DFT results

Ta2Si (space group I4/mcm), neutral N interstitial, 24-atom cell, Ta-rich; PET-MAD-S 1.6 (machine-learned potential); E_f -0.57 eV
rhombohedral SSeW (space group R3m), two-dimensional (2D) nanosheet, 2-layer stack; MS2; calculated Eg (direct) 1.281 eV; vs observed: SSeW (alloy, P63/mmc): optical gap 1.77 eV (1 layer, micro-photoluminescence peak)
monoclinic CdMnO₆Ti₂ (space group Pc), In substitutional on Cd, substitution level 1/4; DFT (LDA) (remark: not the ground state; doubtful: the moment doesn't fit the electron count, so bands are partly filled on this k-mesh); total spin moment per cell 20.21 μB; largest atomic spin magnetic moment 4.679 μB
tetragonal N₃NbTi₂(001) (space group I4/mmm), 6.4 Å thick layer; r2SCAN+rVV10 (remark: doubtful: it includes the strain energy of another functional's geometry); surface energy 1.84 J/m²